Simulation summary

trigonal CuAuNb2S4 (P-3m1) was studied in r2SCAN meta-GGA, where its calculated least direct gap equals 0.86 eV and its calculated band gap with spin-orbit coupling equals 0.00 eV.
K4Mn2O7 (C2/m) was studied in HSE06 hybrid DFT, where its calculated least direct gap equals 3.07 eV.
trigonal potassium hexafluoroiridate(IV) (P-3m1) was studied in HSE06 hybrid DFT, where its calculated least direct gap equals 2.16 eV.
orthorhombic RbCdHfF7 (Cmcm) was studied in HSE06 hybrid DFT, where its calculated least direct gap equals 7.44 eV, its calculated band gap with spin-orbit coupling equals 7.44 eV and its calculated least direct gap with spin-orbit coupling equals 7.44 eV.
triclinic RbGaSi3O8 (P-1) was studied in HSE06 hybrid DFT, where its calculated least direct gap equals 6.56 eV and its calculated band gap with spin-orbit coupling equals 6.50 eV.
Within HSE06 hybrid DFT, C32H37BrO5 (P1) is found to have a calculated least direct gap of 3.86 eV and a calculated band gap with spin-orbit coupling of 3.82 eV.
Within HSE06 hybrid DFT, orthorhombic Ba4P2O (Cmce) is found to have a calculated least direct gap of 1.59 eV and a calculated band gap with spin-orbit coupling of 1.59 eV.
orthorhombic TlFe3F9 (Amm2) was studied in r2SCAN+U, where its calculated least direct gap equals 0.62 eV and its calculated band gap with spin-orbit coupling equals 0.61 eV.
Within HSE06 hybrid DFT, tetragonal TbPaMoO6 (P42nm) (remark: 4f levels left out) is found to have a calculated least direct gap of 1.83 eV.
Within HSE06 hybrid DFT, rhombohedral Tl3F4 (R-3m) is found to have a calculated least direct gap of 3.87 eV, a calculated band gap with spin-orbit coupling of 3.78 eV and a calculated least direct gap with spin-orbit coupling of 3.84 eV.
When MnSb2O6 (P321) is measured, the band gap is 1.78 eV (nanostructure, photoacoustic spectroscopy). Within HSE06 hybrid DFT, MnSb2O6 (P42/mnm) is found to have a calculated least direct gap of 0.96 eV and a calculated band gap with spin-orbit coupling of 0.97 eV.
Within HSE06 hybrid DFT, TlAlTe2 (I4/mcm) is found to have a calculated least direct gap of 1.01 eV, a calculated band gap with spin-orbit coupling of 0.80 eV and a calculated least direct gap with spin-orbit coupling of 0.82 eV.